- corundum-type In2O3, -1% equibiaxial strain in (10-10): PBE volume 13.1 Å³/atom; vs experiment: unstrained In2O3 (R-3c): volume = 12.61 Å³/atom (diffraction)
- ordered Ga0.8Al0.2P [#160]: GFN1-xTB (tight binding) (remark: without LO-TO splitting) top optical phonon 390 cm-1